r2SCAN gives Ga2MgPt4Ti (space group No. 38) a volume of 15 Å³ per atom. HSE06+D3(BJ) gives F6Re (space group No. 148) a volume of 15 Å³ per atom. BLYP gives AsGa (space group No. 194) a volume of 22 Å³ per atom. When AsGa (F-43m) is measured, the volume is 22.59 Å³/atom (diffraction). r2SCAN gives GaNNb3 (space group No. 63) a volume of 15 Å³ per atom.